TlZnInCl6 [P312, No. 149] by DFT-r2SCAN -> formation energy -1.34 eV per atom
Hf2MoVN2 [Pm] by revTPSS (remark: doubtful: it includes the strain energy of another functional's geometry) -> formation energy -0.97 eV per atom
TiNiCuSi2 [I-4m2, No. 119] by TM -> formation energy -0.58 eV per atom
NiTa2O6 [C2/m, No. 12] by DFT-PBEsol -> formation energy -2.29 eV per atom
PbZn3S2Se2 [Cmm2, No. 35] by DFT-r2SCAN -> formation energy -0.71 eV per atom
Ba3GeS5 [P-43m, No. 215] by DFT-r2SCAN -> formation energy -1.80 eV per atom
HfNi [P4/nmm, No. 129] by DFT-r2SCAN -> formation energy -0.25 eV per atom; vs measured: HfNi (Cmcm): formation enthalpy = -96.6 kJ/mol, or -0.5006 eV/atom (298 K, direct synthesis calorimetry)
Ag2SiSe3 [Imm2, No. 44] by DFT-HSE06 -> formation energy -0.33 eV per atom
ordered K0.4Li0.6I [C2/m, No. 12] by DFT-HSE06 -> formation energy -1.52 eV per atom
Sc2HfInC [P4/mmm, No. 123] by DFT-HSE06 -> formation energy -0.75 eV per atom
SrMgZnGa2 [I-4m2, No. 119] by DFT-HSE06 -> formation energy -0.35 eV per atom
LiAuC2 [P-6m2, No. 187] by SOGGA -> formation energy 0.37 eV per atom
ordered Cd0.25Zn0.75Te0.75Se0.25 [Pmm2, No. 25] by MS0 -> formation energy -0.48 eV per atom
MgLu2GeO6 [R-3, No. 148] by DFT-PBEsol -> formation energy -2.85 eV per atom
Mg2Zn3CdSe2Te4 [C2] by DFT (LDA) (remark: doubtful: it includes the strain energy of another functional's geometry) -> formation energy -0.60 eV per atom
ordered Mg0.5Cd0.5PtIn [P-4m2, No. 115] by DFT (LDA) (remark: doubtful: it includes the strain energy of another functional's geometry) -> formation energy -0.47 eV per atom